DFT results

RbLiSnBr5Cl in P1, No. 1 was studied in DFT-HSE06, where its V/N equals 35.3 A^3/atom.

Within DFT-PBEsol, layered perovskite strontium orthotitanate is found to have a V/N of 13.4 A^3/atom. In the lab, it shows a volume of 13.58 Å³/atom (diffraction).

Within HISS, Ti4PbSiN2 in P2/m is found to have a V/N of 13.5 A^3/atom.

YCuOSe in P4/nmm, No. 129 was studied in DFT-HSE06, where its V/N equals 16.5 A^3/atom.

Within DFT-PBEsol, the Hf-Ti-Cu compound HfTiCu3 in P4/nmm, No. 129 is found to have a V/N of 14.3 A^3/atom.

Within PET-OMAD-S (machine-learned potential), zirconium indium antimonide (Zr6InSb) in Pm-3, No. 200 is found to have a V/N of 21.5 A^3/atom.

Within DFT-PBEsol, KNa3H4S4 in P1, No. 1 is found to have a V/N of 23.5 A^3/atom.

zirconium sulfide (Zr2S) in P-3m1, No. 164 was studied in PET-MAD-S 1.6 (machine-learned potential), where its V/N equals 20.3 A^3/atom.

the Ta-Mo compound TaMo3 in C2/m, No. 12 was studied in EAM (force field), where its V/N equals 16.1 A^3/atom.

Within DFT-PBEsol, Ti6C2N in P42/mnm, No. 136 is found to have a V/N of 12.6 A^3/atom.

Within r2SCAN-L, the Pd-Cd-Ga compound Pd6CdGa in P-6m2, No. 187 is found to have a V/N of 15.7 A^3/atom.

palladium indium antimonide (Pd6InSb) in I4/mmm, No. 139 was studied in DFT-r2SCAN, where its V/N equals 16.3 A^3/atom.